Calculated properties

Pd9InPb2 (P-3m1) by PET-OMat-S (machine-learned potential) → mean atomic volume 17.1 Å^3/atom
C5H3ClN2O2 (P1), at 8 GPa by r2SCAN+D3(BJ) → mean atomic volume 8.8 Å^3/atom; vs lab value: C5H3ClN2O2 (P1) at ambient pressure: volume = 11.50 Å³/atom (100 K, diffraction)
Co3PO7 (R3m) by SevenNet-0 (machine-learned potential) (remark: not the ground state) → mean atomic volume 11.7 Å^3/atom
ordered CaHf0.5Ti1.5Ir2 (C222) by r²SCAN → mean atomic volume 20.0 Å^3/atom
LiCd2InSe4 (I-42m) by PBEsol → mean atomic volume 27.1 Å^3/atom
cubic cesium lead bromide, uniaxial strain ε = -4.5% along [001] by PBEsol → mean atomic volume 39.0 Å^3/atom; vs lab value: unstrained CsPbBr3 (Pm-3m): volume = 40.45 Å³/atom (diffraction)
ordered CoGe0.5Si0.5 (Pmma) by SevenNet-l3i5 (machine-learned potential) → mean atomic volume 12.0 Å^3/atom
CuIn4AlO8 (F-43m) by PBEsol → mean atomic volume 12.5 Å^3/atom